D019 Ti3In (P63/mmc, No. 194) / LDA / theoretical band gap: 0.00 eV
AlBN2 (P-6m2, No. 187) / HSE06 / theoretical band gap: 3.65 eV
HfGe3O8 (Pm, No. 6) / PBE / theoretical band gap: 2.72 eV
1T-platinum(IV) selenide, -2% biaxial strain in the (0001) plane / rev-vdW-DF2 / theoretical band gap: 0.00 eV; vs experiment: PtSe2 (1T, P-3m1): band gap 0.62 eV (film, bilayer, scanning tunneling spectroscopy)
LuBiO3 (I4/mcm, No. 140) / rSCAN / theoretical band gap: 0.00 eV
Cd2Mg3S3Se2 (R3m, No. 160) / PBEsol / theoretical band gap: 1.71 eV
Pb3MgNb2O9 (lead magnoniobate) (P-3m1, No. 164) / BLYP / theoretical band gap: 2.64 eV; vs experiment: Pb3MgNb2O9 (alloy, Pm-3m): band gap 3.41 eV (spectroscopic ellipsometry)
MgZn3O4 (R3m), -1.5% biaxial strain in the (10-10) plane / PBE / theoretical band gap: 1.02 eV; vs experiment: MgZn3O4 (alloy, P63mc): band gap 3.83 eV (film, optical absorption)
Sc4N3F3 (C2, No. 5), -2% uniaxial strain along [100] / PBEsol / theoretical band gap: 1.98 eV
Ga2AsBi (R3m) / PBE / theoretical band gap: 0.00 eV
wurtzite Si0.5Ge0.5 (P63mc, No. 186) / HSE06 / theoretical band gap: 1.03 eV; vs experiment: Si0.5Ge0.5 (alloy, amorphous): optical gap 1.45 eV (film, hydrogenated a-Si,Ge:H, about 50 at.% Ge, glow discharge, Tauc plot)
WP (tungsten monophosphide) (P-6m2, No. 187) / revPBE / theoretical band gap: 0.00 eV; vs experiment: WP (B31, Pnma): band gap 0 eV (a metal, no gap)
CuSeS (Pca21, No. 29) / WC / theoretical band gap: 0.00 eV; vs experiment: CuSeS (phase not stated): band gap 0 eV (a metal, no gap)
PtSi (platinum monosilicide) (P213, No. 198) / vdW-DF-C09 / theoretical band gap: 0.00 eV; vs experiment: PtSi (phase not stated): band gap 0 eV (metallic, no gap)
hexagonal dilithium peroxide, -0.8% uniaxial strain along [11-20] / PBEsol / theoretical band gap: 1.94 eV; vs experiment: unstrained LiO (P63/mmc): optical gap 3.0 eV (powder, 295 K, UV/Vis diffuse reflectance)
orthorhombic ZnGeN2 (Pna21), -2.4% biaxial strain in the (010) plane / HSE06@PBE / theoretical band gap: 3.20 eV; vs experiment: unstrained ZnGeN2 (orthorhombic, Pna21): band gap 3.3 eV (direct)